Computed values

compound, symmetry, system, theory, remark, result, experiment
Lu₃ZrTe₄ (lutetium zirconium telluride), Pm-3m, -, PBEsol, -, enthalpy of formation -1.0 eV per atom, -
ordered BaZr₀.₅Ti₀.₅O₃, Fm-3m, +3% uniaxial strain along [001], r2SCAN, -, directionally averaged hole effective mass (harmonic mean) 1.208 mₑ, -
ordered W₀.₇₅Mo₀.₂₅Se₀.₇₅Te₁.₂₅, Pm, -, PBE+D3(BJ), -, enthalpy of formation -0.3 eV per atom, -
PdAuSb₈ (palladium gold antimonide), C222, -, revTPSS, -, computed bandgap 0.0 eV, -
AuCu I, -, -, MS2, doubtful: it includes the strain energy of another functional's geometry, enthalpy of formation 0.0 eV per atom, "formation enthalpy -18 kJ/mol (at 320 K, by liquid tin solution calorimetry)"
hcp Mg, -, "-3.6% biaxial strain in the (11-20) plane, other dimensions held", PBE, -, avg. Fermi velocity vF 10.03 10⁵ m/s; ΔE vs. the undeformed cell 18.41 meV/atom; average in-plane stress (tensile positive) -3.955 GPa, -
NaBeAs (sodium beryllium arsenide), P6₃/mmc, -, PBE, -, bulk elastic modulus 45 GPa, -
tetragonal BaTiO3, P4mm, +0.8% biaxial strain in the (100) plane, PBEsol, -, unit cell dimension c 4.077 Å; density 6.055 g/cc; average nearest-neighbor distance 2.082 Å; shortest Ba–neighbor distance in the first coordination shell 2.774 Å; distance from barium to the furthest atom in its first coordination sphere 2.921 Å; strain perpendicular to the (100) plane -0.529 %, "unstrained BaTiO3 (P4mm): a = 3.996, c = 4.029 Å (powder XRD), density 6.017 g/cm³"
intermetallic Fe₃PtNi₃, R3m, -2.4% biaxial strain in the (0001) plane, PET-OMat-S (machine-learned potential), -, ΔE vs. the undeformed cell 8.659 meV/atom; average in-plane stress (tensile positive) -7.534 GPa, -
B11 TiAg, -, +0.75% uniaxial strain along [100], TPSS, -, mean atomic volume 17 Å³ per atom, unstrained TiAg (P4/mmm): volume 17.17 Å³/atom (diffraction)
AgVO₃ (silver vanadium oxide), Fd-3m, -, r2SCAN, -, directionally averaged hole effective mass (harmonic mean) 0.784 mₑ, -
CO2, Fd-3m, -, PET-MAD-S 1.6 (machine-learned potential), -, mean atomic volume 10 Å³ per atom, "CO2 (Pa-3): volume 14.82 Å³/atom (150 K, diffraction)"
LaAgSb₂ (lanthanum silver antimonide), P4/nmm, -, PBEsol, -, enthalpy of formation -0.8 eV per atom, -
ordered WS₁.₇₅Se₀.₂₅, P3m1, +0.8% biaxial strain in the (0001) plane, PBE+D3(BJ), -, ΔE vs. the undeformed cell 2.044 meV/atom; average in-plane stress (tensile positive) 2.277 GPa, -
GaS (gallium sulfide), -, "two-dimensional (2D) nanosheet, +4.8% biaxial strain in its plane", PBEsol+D3(BJ), -, ΔE vs. the undeformed cell 38.16 meV/atom; mean normal membrane stress (tension positive) 4.420 N/m, -
galena (PbS), Fm-3m, -, PW91, -, directionally averaged hole effective mass (harmonic mean) 0.136 mₑ, hole mass 0.1 m_e (approximate)